{"formula": "MgZn2WN4", "sg": "I-42m", "case": "Au substituting for Mg, 1 in 5", "xc": "DD-RSH-CAM", "calculated maximum gap around the Fermi energy [eV]": 1.728, "calculated E_gap (HOMO-LUMO) [eV]": 1.670, "total spin magnetic moment of the cell [μB]": 1, "maximum local spin moment [μB]": 0.365}
{"formula": "BaTl2S2", "sg": "R-3m", "xc": "DFT-HSE06", "calculated maximum gap around the Fermi energy [eV]": 2.288, "calculated E_gap (HOMO-LUMO) [eV]": 2.288}
{"formula": "β-InSe", "case": "indium-site silicon, 1 out of 16", "xc": "r2SCAN-L", "remark": "doubtful", "calculated maximum gap around the Fermi energy [eV]": 0.512, "experimental value": "InSe (P63/mmc): band gap 1.34 eV (as the energy of the lowest free exciton, at 17 K, by optical absorption, on a single crystal)"}
{"formula": "Rb2H2SeO2Cl4", "sg": "Cmc21, orthorhombic", "case": "neutral hydrogen-site vacancy (site 1 of 2), 44-atom supercell", "xc": "DD-RSH-CAM", "calculated maximum gap around the Fermi energy [eV]": 5.181, "calculated E_gap (HOMO-LUMO) [eV]": 5.181, "total spin magnetic moment of the cell [μB]": 1, "maximum local spin moment [μB]": 0.392}
{"formula": "KCl3", "sg": "P-1, triclinic", "case": "chlorine-site tellurium (4-fold site), 1 out of 24", "xc": "r2SCAN-L", "calculated maximum gap around the Fermi energy [eV]": 0.822, "calculated E_gap (HOMO-LUMO) [eV]": 0.683}
{"formula": "Pb5Sn2S5Se2", "sg": "Cm, monoclinic", "xc": "DFT-HSE06", "calculated maximum gap around the Fermi energy [eV]": 0.437, "calculated E_gap (HOMO-LUMO) [eV]": 0.437}
{"formula": "Chevrel-phase Mo3Te4", "case": "tellurium-site sulfur (3-fold site), 1 out of 16", "xc": "DFT-HSE06", "calculated maximum gap around the Fermi energy [eV]": 1.072, "calculated E_gap (HOMO-LUMO) [eV]": 0.102, "experimental value": "undoped Mo3Te4 (hR15, R-3): band gap 0 eV (a metal, no gap)"}
{"formula": "CsInVCl6", "sg": "P312, trigonal", "case": "neutral vanadium self-interstitial, 27-atom supercell", "xc": "DFT-HSE06", "remark": "not the ground state", "calculated maximum gap around the Fermi energy [eV]": 0.795, "calculated E_gap (HOMO-LUMO) [eV]": 0.559, "total spin magnetic moment of the cell [μB]": 8, "maximum local spin moment [μB]": 2.586}